First-principles data

Compound	Space group	System	experimental value	Theory	Calculated smallest valence-to-conduction band gap at the same k-point [eV]
BaSrPb2O6	Imm2	-	-	LDA+U	0.383
monoclinic ordered Ga1.5Al0.5O3	Cm	+3% isotropic strain within the (001) plane	Ga1.5Al0.5O3 (alloy, monoclinic beta, C2/m): band gap = 5.15 eV (film, XPS energy loss onset)	mBJ	4.448
rhombohedral ordered GeSe0.4Te0.6	R-3m	P = 0.5 GPa	-	HSE	0.513
tetragonal BeO	P42/mnm	-	BeO (bromellite, P63mc): band gap = 10.2 eV	PW91	7.306
rhombohedral Bi2SSeTe	R3m	-	-	PBE+D3(BJ)	0.225
WS2	-	two-dimensional structure	-	HSE	2.470
PbSnPSb	R3m	-	-	PBEsol0	1.820
rhombohedral Tl3AsSe3	R3m	P = 2 GPa	Tl3AsSe3 (R3m) at ambient pressure: band gap = 1.3 eV	GW (G0W0@PBE)	0.771